Nb2C in P-3m1 by PBEsol → density of states within about 0.2 eV of the Fermi energy 0.476 states/eV per atom, average v_F 3.006 10⁵ m/s, direction-averaged Drude plasma frequency 3.185 eV, ħω_p,ab 3.158 eV, ħω_p,c 3.237 eV, product of resistivity and electron mean free path, averaged over directions 19.56 10⁻¹⁶ Ω m²
Cu3SbS4 in R3m, at 1.5 GPa by PBE+D3(BJ) → density of states within about 0.2 eV of the Fermi energy 0.630 states/eV per atom
Cs2LiGaCl6 in R-3m by PBE → calculated band gap 3.1 eV
α-Ga2O3 in R-3c, -2% uniaxial strain along [0001] by PET-OMAD-S (machine-learned potential) → strain energy E_s 3.156 meV/atom, axial stress under uniaxial loading (tensile positive) -5.269 GPa
BiTeI, two-dimensional crystal, +0.75% biaxial strain in its plane by PBE → average distance from each atom to its closest neighbor 3.149 Å, thickness d from the bottommost to the topmost atom 3.741 Å, minimum first-shell coordination distance d_min of I 3.291 Å, longest I bond length in the first coordination shell 3.291 Å
Ni2NCl in P-4m2 by revTPSS → calculated band gap 0.0 eV
TiTaRu4 in F-43m by PBE → formation energy -0.1 eV atom⁻¹
Al4PAs2Sb in P3m1, on the lattice of Ga4PAs2Sb by PBEsol → orientationally averaged effective hole mass (harmonic average) 0.273 m_e, Voigt–Reuss–Hill shear modulus 35.95 GPa, VRH Young's modulus 92.51 GPa, elastic stiffness coefficient c11 125.4 GPa, elastic stiffness coefficient c12 50.46 GPa
Y2Se3, sheet, on the lattice of Bi2Se3 by MS2 → E_vac − E_VBM 6.9 eV
2H-SiC in P63mc, +2.4% biaxial strain in the (10-10) plane by MS2 → volume per atom 11 Å^3/atom [lab value: unstrained SiC (P63mc): volume 10.34 Å³/atom (diffraction)]
Ti2SnBaO6 in P4/mmm by PBEsol (remark: doubtful) → orientationally averaged effective hole mass (harmonic average) 0.826 m_e
W3Hf3CN5 in P3m1 by PBE → formation energy -0.7 eV atom⁻¹
CuCo in P6_3/mmc, +1% biaxial strain in the (0001) plane by MACE-MPA-0 (machine-learned potential) → volume per atom 12 Å^3/atom
4H-Ag in P6_3/mmc, +1.2% biaxial strain in the (0001) plane by GFN1-xTB (tight binding) → volume per atom 19 Å^3/atom [lab value: unstrained Ag (P63/mmc): volume 18.04 Å³/atom (diffraction)]
Sr2FePtO6 in P4/mmm by HSEsol → total magnetic moment per atom 0.4 μB/atom
TaSi3C4 in Cm, +0.5% biaxial strain in the (100) plane by PET-OMat-S (machine-learned potential) → volume per atom 11 Å^3/atom
WMo3S8 in P-6m2 by GFN1-xTB (tight binding) (remark: doubtful: it relaxed to a cell whose proportions differ from the given one's by over 8%) → orientationally averaged effective hole mass (harmonic average) 0.862 m_e, Voigt–Reuss–Hill shear modulus 27.14 GPa, VRH Young's modulus 70.08 GPa, elastic stiffness coefficient c11 163.1 GPa, elastic stiffness coefficient c12 41.51 GPa
gamma-TiAl in P4/mmm, +2.4% biaxial strain in the (100) plane, other dimensions held by MEAM (force field) → lowest optical phonon frequency at Γ (imaginary shown as negative) 207.8 cm⁻¹
Si by PET-OMAD-S (machine-learned potential) → bulk modulus 88 GPa [lab value: bulk modulus 99 GPa (experimental reference value)]
In7GaP4As4 in Pmm2, +1.6% biaxial strain in the (001) plane by PBE → volume per atom 28 Å^3/atom
MoWS3Se in P3m1, +2% biaxial strain in the (0001) plane by rev-vdW-DF2 → orientationally averaged effective hole mass (harmonic average) 0.627 m_e
TiZr2HfO8 in I-4 by r2SCAN → volume per atom 11 Å^3/atom
Ta2Nb3MoC6 in P3m1, -3% biaxial strain in the (11-20) plane by PBEsol → lattice parameter a 3.080 Å, c-axis length 14.84 Å, ρ 10.75 g/cc, average distance from each atom to its closest neighbor 2.141 Å, minimum first-shell coordination distance d_min of Ta 2.141 Å, longest Ta bond length in the first coordination shell 2.206 Å
WMoO5 in I4mm, at 10 GPa by PBE → dilatation ΔV/V -7.666 %